DFT results

With DFT-LDA, we obtain for SnSi13 [R3] an average volume per atom of 20.3 Å³ per atom.
With DFT-LDA, we obtain for B19 MgCd an average volume per atom of 19.2 Å³ per atom. In experiments on MgCd (Pmma), the volume is 21.31 Å³/atom (diffraction).
With r²SCAN+D4, we obtain for InGa3Se2S2 [P3m1] (-1.5% uniaxial strain along [1-100]) an average volume per atom of 24.2 Å³ per atom.
Calculations on Cd₄SSeTe₂ [No. 6] (biaxial ε_∥ = -2.4%, (001) plane) with GGA-PBEsol yield an average volume per atom of 29.6 Å³ per atom.
With MACE-MPA-0 (machine-learned potential), we obtain for TiSi [No. 225] an average volume per atom of 16.1 Å³ per atom.
Calculations on Ba₂PbSnO₆ [No. 123] ([110] axis strained uniaxially by -0.5%) with GGA-PBEsol yield an average volume per atom of 14.8 Å³ per atom.
With MACE-MPA-0 (machine-learned potential), we obtain for Li8VO6 [R-3] (at 9 GPa) an average volume per atom of 8.0 Å³ per atom.
Calculations on MgZnO₂ [No. 12] ([100] axis strained uniaxially by -2.4%) with MACE-MPA-0 (machine-learned potential) yield an average volume per atom of 9.8 Å³ per atom.
With r2SCAN meta-GGA, we obtain for Hg₅STe₄ [No. 160] an average volume per atom of 33.6 Å³ per atom.
With PET-OMat-S (machine-learned potential), we obtain for Pt4GeSi3 [Pm] (at 16 GPa) an average volume per atom of 14.5 Å³ per atom.
With GGA-PBE, we obtain for Ni4GeSi3 [R3] an average volume per atom of 12.0 Å³ per atom.
Calculations on Ge3Si11 [R3m] (-0.5% uniaxial strain along [0001]) with Tersoff (force field) yield an average volume per atom of 20.5 Å³ per atom.